First-principles data

When WMnCo (space group Imma) is calculated with r²SCAN, the volume is 12.5 Å³/atom.

We ran r²SCAN on ScCuAg (space group P4/nmm) and found that its volume is 16.7 Å³/atom.

When AgHg2InBr4 (space group P1) is calculated with r2SCAN+rVV10, the volume is 31.4 Å³/atom.

We ran r²SCAN on CdAsO2F (space group P2_1/m) and found that its volume is 14.7 Å³/atom.

When Hf3GaC (space group Cmcm) is calculated with r²SCAN, the volume is 16.9 Å³/atom.

When Eu2(C2O4)(HPO3)2·4H2O (P-1) is measured, the volume is 10.88 Å³/atom (296 K, diffraction). When Eu2(C2O4)(HPO3)2·4H2O (space group P-1) is calculated with r²SCAN, the volume is 10.8 Å³/atom.

We ran r2SCAN+U on Li2AgNiCl6 (space group P1) and found that its volume is 20.0 Å³/atom.

When Rb2NiNp3O12 (space group C2/m) is calculated with r2SCAN+U, the volume is 17.1 Å³/atom.